{"formula": "Pb2MgCaP4", "sg": "I-4, tetragonal", "case": "superlattice period 1 + 1", "xc": "PET-OMAD-S+D3(BJ) (machine-learned potential)", "volume [Å³ per atom]": 27.2}
{"formula": "BaSrSn2N4", "sg": "I-4", "case": "1 + 1 superlattice", "xc": "DFT-r2SCAN", "volume [Å³ per atom]": 17.8}
{"formula": "AuCuRb2C4", "sg": "P4/mmm, tetragonal", "case": "superlattice period 3 + 3", "xc": "PBEsol+D3", "volume [Å³ per atom]": 24.5}
{"formula": "AgCuTh2AsPO2", "sg": "Pmm2, orthorhombic", "case": "superlattice period 1 + 1", "xc": "DFT-PBEsol", "volume [Å³ per atom]": 16.5}
{"formula": "GaHg3Sr2Ba2", "sg": "Pmm2, orthorhombic", "case": "superlattice period 1 + 1", "xc": "DFT-HSE06", "volume [Å³ per atom]": 35.9}
{"formula": "CdCN2", "sg": "R-3m", "experimental value": "volume = 13.10 Å³/atom (diffraction)", "xc": "BEEF-vdW", "volume [Å³ per atom]": 14.0}
{"formula": "CdAlFe6", "sg": "Pm-3, cubic", "case": "superlattice period 1 + 1", "xc": "DFT (LDA)", "volume [Å³ per atom]": 11.9}
{"formula": "RhBiS", "sg": "P213", "xc": "DFT-HSE06", "volume [Å³ per atom]": 19.2}
{"formula": "HfPdRuCu", "sg": "P4/mmm", "case": "2 + 2 superlattice", "xc": "TM", "volume [Å³ per atom]": 14.7}
{"formula": "ordered MgZr0.5Ti0.5O3", "sg": "R3, rhombohedral", "case": "superlattice period 1 + 1", "xc": "rigid-ion Morse (force field)", "volume [Å³ per atom]": 11.0}
{"formula": "Co2TiTa", "sg": "P4/mmm, tetragonal", "case": "superlattice period 1 + 1", "xc": "MACE-MPA-0 (machine-learned potential)", "volume [Å³ per atom]": 13.9}
{"formula": "ordered TlAgSe0.5S0.5", "sg": "P4mm, tetragonal", "case": "superlattice period 1 + 1", "xc": "rev-vdW-DF2", "volume [Å³ per atom]": 24.3}
{"formula": "ZnGeP2", "sg": "R3m, rhombohedral", "experimental value": "ZnGeP2 (I-42d): volume = 20.05 Å³/atom (diffraction)", "xc": "DFT-PBEsol", "volume [Å³ per atom]": 19.9}
{"formula": "Ti4IrCu", "sg": "P4/mmm", "xc": "DFT-PBEsol", "volume [Å³ per atom]": 15.0}
{"formula": "BaCaMg4Sb4", "sg": "Cmme", "case": "2 + 2 superlattice", "xc": "PET-OMat-S (machine-learned potential)", "volume [Å³ per atom]": 30.0}
{"formula": "MgBaPH", "sg": "P3m1, trigonal", "xc": "DFT-PBEsol", "volume [Å³ per atom]": 20.3}